crystal; space group; method; remark; mean atomic volume [Å³ per atom]; lab value
NbTa; Pm-3m, no. 221; SevenNet-l3i5 (machine-learned potential); -; 18.3; -
silica; C2221, no. 20; Vashishta (force field); -; 14.4; volume = 15.08 Å³/atom (diffraction)
B2Ga3In3N8; Cm, no. 8; GFN1-xTB (tight binding); -; 13.1; -
PdNiSi2; P21; GGA-PBEsol; -; 12.6; -
Na4BaSrCd2Sb4; Pm; SevenNet-l3i5 (machine-learned potential); -; 31.0; -
tantalum hemicarbide; Pbcn, no. 60; GGA-PBEsol; -; 13.6; Ta2C (P-3m1): volume = 13.77 Å³/atom (293 K, diffraction)
N4Nb3O4Ta; P1, no. 1; PET-OMat-S (machine-learned potential); -; 11.1; -
neodymium cuprate; I4/mmm, no. 139; r²SCAN; -; 13.2; volume = 13.45 Å³/atom (20 K, diffraction)
Ba2CoMnO6; P-3m1, no. 164; PET-OMat-S (machine-learned potential); -; 14.0; -
FHfN; Pmn21, no. 31; GGA-PBE; -; 14.0; -
Br3I3Mg2Rb2; P-6m2, no. 187; RPBE; -; 42.4; -
boron nitride; P-6m2, no. 187; rev-vdW-DF2; -; 8.9; BN (F-43m): volume = 5.91 Å³/atom (diffraction)
wurtzite indium nitride; P63mc, no. 186; RPBE; -; 16.3; volume = 15.39 Å³/atom (diffraction)
Bi2InSbTe6; Cm; PET-OMat-S+D3(BJ) (machine-learned potential); -; 32.4; -
Cd10SeSTe8; Pm; PET-MAD-S 1.6 (machine-learned potential); -; 33.5; -
AlH6K2Na; Fm-3m, no. 225; r²SCAN; -; 12.9; -
As4NbO20Ta3; Pm, no. 6; SevenNet-0+D3(BJ) (machine-learned potential); -; 16.1; -
CaCu5-type Co5Y; -; GGA-PBEsol; -; 13.1; volume = 14.06 Å³/atom (diffraction)
germanium diselenide; Fdd2, no. 43; GGA-PBE; -; 34.1; -
AsCeRh; Pnma, no. 62; LDA; -; 18.8; volume = 19.92 Å³/atom (diffraction)
Au4Pd; C2/m, no. 12; EAM (force field); -; 16.5; -
manganese titanate; R3c, no. 161; PET-OMat-S (machine-learned potential); not the ground state; 11.1; MnTiO3 (R-3): volume = 10.89 Å³/atom (diffraction)
CdHgMgTe3; Imm2, no. 44; r²SCAN; -; 34.8; -
CaNSr; P2/m, no. 10; GGA-PBEsol; -; 26.0; -